Computed values

PVO4 (Cmmm), on the lattice of PNbO4 | DFT-PBEsol (remark: doubtful) | largest spin moment on one atom: 0.960 μB [lab value: unstrained PVO4 (Cmcm): ordered moment = 0.8 μB (for V, 2 K, neutron powder diffraction)]
ZrWTi2O8 (Pmmm) | DFT-HSE06 | theoretical band gap: 0.00 eV
TiVW (Imma) | DFT-PBE | density of states within about 0.2 eV of the Fermi level: 1.367 states/eV per atom
WSSe (P-3m1), +2% biaxial strain in the (0001) plane | GFN1-xTB (tight binding) | electron effective mass: 0.61 m_e
ordered Zr0.5Ti0.5O2 (P-4m2) | DFT-PBEsol | volume: 10.4 Å³/atom
ordered BaHf0.5Zr0.25Ti0.25O3 (I4mm), -1.5% axial strain in the [100] direction | DFT-PBE | volume: 14.4 Å³/atom
ordered Al0.5Ga1.5O3 (R3) | DFT-PBEsol | formation energy: -2.25 eV/atom
Hf2WVO8 (Cmmm) | PET-OMat-S (machine-learned potential) | shear modulus (Hill average): 90.35 GPa | Young's modulus (Hill average): 236.7 GPa | Poisson's ratio (Hill average): 0.310 | longitudinal speed of sound in a polycrystal: 6.318 km/s | transverse speed of sound in a polycrystal: 3.317 km/s | elastic Debye temperature: 480.7 K
hafnium monosilicide (Cmmm) | DFT (LDA) | density of states within about 0.2 eV of the Fermi level: 0.475 states/eV per atom
ordered W0.5Mo0.5S2, 2D form, +2% equibiaxial in-plane strain | DFT-r2SCAN | theoretical band gap: 1.29 eV
Fe4Co5Pt (Cmmm), +0.5% uniaxial strain along [001] | DFT-PBEsol | density of states within about 0.2 eV of the Fermi level: 0.962 states/eV per atom | spin polarisation near the Fermi level: -64.15 % | largest spin moment on one atom: 2.581 μB | energy relative to the unstrained cell: 0.183 meV/atom | uniaxial stress, positive in tension: 1.150 GPa
SnPtS4 (P2/m) | PBE+D3(BJ) | theoretical band gap: 0.71 eV